We ran PBE on BaFe2P4 [Fddd] and found that its net moment is 0.00 μB per atom.
When a 2D slab of indium monosulfide (InS) is calculated with PBEsol+D3, the ionization potential is 6.45 eV.
We ran r2SCAN on a sheet of BiSbSe2Te (+2% biaxial strain in its plane) and found that its electron affinity is 4.99 eV.
When rhombohedral GaAlO$_{3}$ [No. 161] (-1% isotropic strain within the (0001) plane) is calculated with PET-OMat-S (machine-learned potential), the volume is 9.3 Å³ per atom.
We ran PBE on half-Heusler yttrium platinum antimonide (+2% isotropic strain within the (001) plane) and found that its volume is 24.7 Å³ per atom. When unstrained YPtSb (F-43m) is measured, the volume is 23.05 Å³/atom (diffraction).
We ran LDA (VWN) on Au2Cu2In3Sn [Pmm2] and found that its density of states within about 0.2 eV of the Fermi level is 0.334 states/eV per atom.
We ran LAK on orthorhombic yttrium niobate (YNbO$_{4}$) [No. 65] (under 6 GPa pressure) and found that its hole mass (harmonic mean over directions) is 2.197 m_e.
We ran PBEsol on trigonal ordered ZnS$_{0.5}$Se$_{0.5}$ [No. 156] and found that its energy of formation is -0.73 eV per atom.
When ErZnPb [F-43m] is calculated with PBEsol (remark: not the ground state), the net moment is 0.77 μB per atom.
We ran RPBE on Al4TaC4 [P-3m1] and found that its density of states within about 0.4 eV of the Fermi level is 0.112 states/eV per atom.
When tetragonal ordered Sc$_{0.5}$In$_{0.5}$N [No. 123] is calculated with r2SCAN, the calculated smallest direct gap is 1.314 eV.
When hexagonal V$_{3}$Al$_{3}$B$_{5}$ [No. 194] is calculated with PBE, the energy of formation is -0.01 eV per atom.
We ran rigid-ion Morse (force field) on brookite titanium dioxide [No. 61] (-1.5% isotropic strain within the (001) plane) and found that its energy relative to the unstrained cell is 6.084 meV/atom and its mean in-plane stress, positive in tension is -6.085 GPa.
When AuGaCl4 [C2/m] (on the lattice of AuAlCl4) is calculated with PBE+D3(BJ), the calculated band gap is 1.06 eV.
When orthorhombic NiGe [Pnma] (-3% biaxial strain in the (010) plane) is calculated with r2SCAN, the calculated band gap is 0.00 eV.
We ran PBE on PdNiGe [P63/mmc] (remark: doubtful: it includes the strain energy of another functional's geometry) and found that its energy of formation is -0.20 eV per atom.